Computed values

Crystal  Symmetry  System  Functional  Result  experimental value
rhombohedral GeTe  -  (0001) biaxial strain, ε = +3%  GGA-PBEsol  a-axis length 4.287 Å; lattice parameter c 10.18 Å; theoretical density 6.153 g/cm3; ⟨d_NN⟩ 2.878 Å; minimum first-shell distance around Ge 2.878 Å; maximum first-shell bond length around germanium 3.136 Å  unstrained GeTe (R3m): density 6.14 g/cm³; unstrained GeTe (rhombohedral, R3m): a = 4.164, c = 10.69 Å (298 K, hexagonal axes)
awaruite (FeNi3)  -  -  GGA-PBEsol  a-axis length 3.487 Å; theoretical density 9.086 g/cm3; ⟨d_NN⟩ 2.465 Å  a = 3.552 Å (Cu3Au (L1_2) type, ordered state)
Sr3Mn4Al4  I-43m  -  GGA-PBE  a-axis length 7.914 Å  -
AlScYN3  I4mm, No. 107  P = 6 GPa  GGA-PBE  a-axis length 3.232 Å; lattice parameter c 13.34 Å; theoretical density 4.836 g/cm3; ⟨d_NN⟩ 2.061 Å; minimum first-shell distance around Y 2.266 Å; maximum first-shell bond length around yttrium 2.405 Å  -
ZrTaTe4  P-3m1  +1.5% uniaxial strain along [11-20]  rev-vdW-DF2  a-axis length 3.803 Å; lattice parameter c 13.43 Å; theoretical density 7.662 g/cm3; ⟨d_NN⟩ 2.851 Å; minimum first-shell distance around Zr 2.883 Å; maximum first-shell bond length around zirconium 2.890 Å  -
Al2BP3  I-4m2, No. 119  -  GGA-PBEsol  a-axis length 3.592 Å; lattice parameter c 16.03 Å; theoretical density 2.533 g/cm3; ⟨d_NN⟩ 2.200 Å  -
BaCaHfZrO6  Pmmm  -  GGA-PBEsol  a-axis length 4.123 Å; lattice constant b 5.837 Å; lattice parameter c 5.842 Å; theoretical density 6.415 g/cm3; ⟨d_NN⟩ 2.227 Å; minimum first-shell distance around Hf 2.054 Å  -
β-FeB  Pnma  spins alternating (010) planes  GGA-PBEsol  a-axis length 5.336 Å; lattice constant b 2.948 Å; lattice parameter c 3.965 Å; theoretical density 7.097 g/cm3; ⟨d_NN⟩ 1.957 Å  FeB (Pnma): a = 5.501, b = 2.948, c = 4.06 Å (powder X-ray diffraction, on the paper's own axes), density 6.75 g/cm³
InBi3O4Se2  Amm2, No. 38  -  GGA-PBEsol  a-axis length 5.398 Å; lattice constant b 5.399 Å; lattice parameter c 12.15 Å; theoretical density 9.035 g/cm3; ⟨d_NN⟩ 2.429 Å  -
PtRuBe2  P4/mmm, No. 123  P = 8 GPa  GGA-PBEsol  a-axis length 2.744 Å; lattice parameter c 5.559 Å; theoretical density 12.46 g/cm3; ⟨d_NN⟩ 2.373 Å; minimum first-shell distance around Ru 2.359 Å; maximum first-shell bond length around ruthenium 2.359 Å  -
HfWS2Te2  P-6m2, No. 187  (0001) biaxial strain, ε = -1%  rev-vdW-DF2  a-axis length 3.491 Å; theoretical density 8.145 g/cm3; ⟨d_NN⟩ 2.647 Å; minimum first-shell distance around Hf 2.556 Å; maximum first-shell bond length around hafnium 2.556 Å; lattice strain Δd/d_0 of the (0001) planes 0.795 %  -
matlockite-type CaHBr  -  (001) biaxial strain, ε = +1%  PBE+D3(BJ)  a-axis length 3.863 Å; lattice parameter c 7.616 Å; theoretical density 3.536 g/cm3; ⟨d_NN⟩ 2.543 Å; minimum first-shell distance around Ca 2.306 Å; maximum first-shell bond length around calcium 2.306 Å  unstrained CaHBr (PbClF type, P4/nmm): density 3.38 g/cm³ (298 K); unstrained CaHBr (PbFCl type, P4/nmm): a = 3.85, c = 7.859 Å
Al2NiTa3C  Fd-3m, No. 227  -  GGA-PBE  a-axis length 11.65 Å  -
W2LiNaO4  C2/m, No. 12  [010] axis strained uniaxially by +3%  GGA-PBEsol  a-axis length 11.16 Å; lattice constant b 2.903 Å; lattice parameter c 5.031 Å; theoretical density 9.475 g/cm3; ⟨d_NN⟩ 2.113 Å; minimum first-shell distance around W 2.089 Å  -
Nb4LiNa3O12  C2, No. 5  (001) biaxial strain, ε = -0.75%  r²SCAN  a-axis length 5.513 Å; lattice constant b 8.952 Å; lattice parameter c 10.79 Å; theoretical density 3.988 g/cm3; ⟨d_NN⟩ 1.970 Å; minimum first-shell distance around O 1.872 Å  -
NiCu4  C2/m  -  LDA  a-axis length 8.207 Å; lattice constant b 2.476 Å; lattice parameter c 6.066 Å; theoretical density 9.687 g/cm3; ⟨d_NN⟩ 2.459 Å; β (conventional cell) 119.5 °  -